| crystal | space group | case | method | remark | result | lab value |
|---|---|---|---|---|---|---|
| trigonal Ni2Cu7 | #162 | neutral copper vacancy (next to 10 Cu and 2 Ni), 27-atom cell, Ni-rich | r2SCAN+rVV10 | - | formation energy 1.4 eV | - |
| ThOI2 | R3m | - | MACE-MPA-0+D3(BJ) (machine-learned potential) | - | enthalpy of formation -2.6 eV/atom | ThOI2 (phase not stated): formation enthalpy -1000.8 kJ/mol (298.15 K) |
| cubic dicalcium nitride hydride (Ca2NH) | #227 | - | vdW-DF3-opt2 | - | enthalpy of formation -1.0 eV/atom | - |
| monoclinic PdTeSe(010) surface | #11 | 9.8 Å film | DFT (PBEsol) | - | average DOS within approximately ±0.2 eV of the Fermi level 0.431 states/eV per atom | - |
| tetragonal BaIrGe3 | #107 | arsenic dopant on a germanium site (4-fold site), 1 in 15 | DFT (r2SCAN) | - | substitutional energy -0.4 eV | - |
| trigonal KAg2FeV2O8 | #147 | - | HISS | not the ground state | calculated largest energy gap near the Fermi level 3.872 eV; calculated E_gap (HOMO-LUMO) 3.872 eV; maximum local spin moment 4.272 μB | ordered moment 3 μB (for Fe, 1.5 K, neutron powder diffraction) |
| NiPtBi2 | P-3m1 | (11-20) surface, 4.3 Å film | DFT (PBEsol) | doubtful | E_vac − EF 3.8 eV | - |
| rhombohedral Pt3Ag5 | #166 | gold dopant on a silver site (site 1 of 3), 1 in 20 | DFT (r2SCAN) | - | average DOS within approximately ±0.4 eV of the Fermi level 0.386 states/eV per atom | - |
| orthorhombic TiTa2Ge6(001) surface | #21 | 6.7 Å film | PBEsol+DMFT | - | calculated E_gap 0.0 eV | - |
| tetragonal LaRhSn3 | #107 | - | DFT (PBEsol) | - | average DOS within approximately ±0.2 eV of the Fermi level 0.373 states/eV per atom; polycrystalline shear modulus in the Voigt-Reuss-Hill approximation 28.79 GPa; E_VRH 77.65 GPa; elastic stiffness constant C11 137.8 GPa; elastic stiffness constant C12 53.59 GPa; elastic stiffness constant C13 63.45 GPa | - |
| LiNbO3-type ZnTiO3 | R3c | Ta substituting for Ti, 1 in 14 | DFT (r2SCAN) | - | net spin magnetisation per cell 1 μB; maximum local spin moment 0.122 μB | - |
| monoclinic Mg2YGa4 | #15 | - | PET-OMat-S (machine-learned potential) | - | B0 57 GPa | - |